First-principles data

HSE06+D3 gives NOCl (space group Pnma) (at 4 GPa) a volume of 15.5 Å3/atom.
rVV10 gives monoclinic C8H7NO2 (space group P21, no. 4) a volume of 9.5 Å3/atom. In experiments on it, the volume is 9.86 Å³/atom (110 K, diffraction).
DFT-PBEsol predicts that IrNiCuAl (space group P4mm) has a volume of 12.3 Å3/atom.
PET-OMat-S+D3(BJ) (machine-learned potential) predicts that trigonal Ga6TeSe2S3 (space group P3m1, no. 156) (under uniaxial strain of +1% in the [1-100] direction) has a volume of 23.9 Å3/atom.
DFT (r2SCAN) predicts that monoclinic Cd2Ag3AsO6 (space group C2/m, no. 12) has a volume of 14.1 Å3/atom.
WC predicts that tetragonal GaFeY (space group P4/nmm, no. 129) has a volume of 18.4 Å3/atom.
rev-vdW-DF2 gives monoclinic C2F6Se (space group P21/m, no. 11) a volume of 14.3 Å3/atom.
DFT (r2SCAN) gives trigonal Al2Cu3PdZr2 (space group P3m1, no. 156) a volume of 15.8 Å3/atom.
PET-OMAD-S (machine-learned potential) gives tetragonal PdIrLaSb2 (space group P4/nmm, no. 129) a volume of 22.0 Å3/atom.
DFT-PBEsol gives tetragonal Cu2BaO2 (space group I41/amd, no. 141) (under uniaxial strain of +1% in the [100] direction) a volume of 16.1 Å3/atom. When unstrained Cu2BaO2 (I41/amd) is measured, the volume is 16.48 Å³/atom (diffraction).
DFT (r2SCAN) gives orthorhombic Bi2SbTe4 (space group Imma, no. 74) a volume of 35.4 Å3/atom.
DFT (r2SCAN) gives thoreaulite (SnTa2O6) (under uniaxial strain of +1% in the [010] direction) a volume of 13.0 Å3/atom. Experiment gives unstrained SnTa2O6 (Cc) a volume of 12.85 Å³/atom (diffraction).
PET-OMAD-S (machine-learned potential) gives trigonal Mo5VN3 (space group P3m1, no. 156) a volume of 11.4 Å3/atom.
GFN1-xTB (tight binding) predicts that tetragonal Al3InP4 (space group I4/mmm, no. 139) has a volume of 18.2 Å3/atom.
hybrid DFT (HSE06) predicts that orthorhombic Ga4AgCuAs2Te4 (space group C222, no. 21) has a volume of 26.9 Å3/atom.
EAM (force field) gives tetragonal Ni2AuCuCo (space group P4mm, no. 99) a volume of 12.5 Å3/atom.
DFT (r2SCAN) gives tetragonal SnNb7 (space group I4/mmm, no. 139) ((110) plane strained biaxially by +2.4%) a volume of 18.8 Å3/atom.
DFT (r2SCAN) predicts that cubic quadruple perovskite Mn7SrO12 ((001) plane strained biaxially by -3%) has a volume of 9.8 Å3/atom.
DFT-PBEsol predicts that monoclinic Bi8Ga3In5 (space group C2/m, no. 12) has a volume of 28.1 Å3/atom.
WC gives orthorhombic SnBa3O4 (space group Amm2, no. 38) a volume of 19.9 Å3/atom.
DFT-PBEsol gives monoclinic Cu2Fe (space group P21/m, no. 11) (remark: not the ground state) a volume of 11.4 Å3/atom.
PBEsol+D3(BJ)-ATM predicts that trigonal Al3Ga3P4N2 (space group P3m1, no. 156) ((11-20) plane strained biaxially by -2.4%) has a volume of 16.0 Å3/atom.
DFT-PBEsol gives orthorhombic Bi3ScSe2Te4 (space group Imm2, no. 44) a volume of 29.2 Å3/atom.
DFT (r2SCAN) predicts that orthorhombic Pb3O4 (space group Pbam, no. 55) ((001) plane strained biaxially by +0.5%) has a volume of 17.2 Å3/atom. Experiment gives unstrained Pb3O4 (P42/mbc) a volume of 18.20 Å³/atom (293 K, diffraction).
PBEsol+U predicts that infinite-layer NiLaO2 (at 5 GPa) has a volume of 12.3 Å3/atom.
DFT-PBEsol predicts that hexagonal MoTiAs (space group P-62m, no. 189) has a volume of 15.2 Å3/atom.
DFT-PBEsol predicts that tetragonal Fe2VGe (space group I4/mmm, no. 139) has a volume of 11.3 Å3/atom.
DFT (r2SCAN) gives monoclinic AuSi4P2 (space group C2/m, no. 12) a volume of 17.9 Å3/atom.
BEEF-vdW predicts that cubic InZr3N (space group Pm-3m, no. 221) has a volume of 18.6 Å3/atom.
DFT (r2SCAN) predicts that monoclinic Al9NbTi2 (space group C2/m, no. 12) ((001) plane strained biaxially by +1%) has a volume of 15.9 Å3/atom.
DFT (r2SCAN) gives NaLuRhSb (space group P-43m) a volume of 20.7 Å3/atom.
DFT-PBEsol gives rhombohedral AgBC4PN3 (space group R3m, no. 160) (under uniaxial strain of +1.2% in the [11-20] direction) a volume of 20.0 Å3/atom.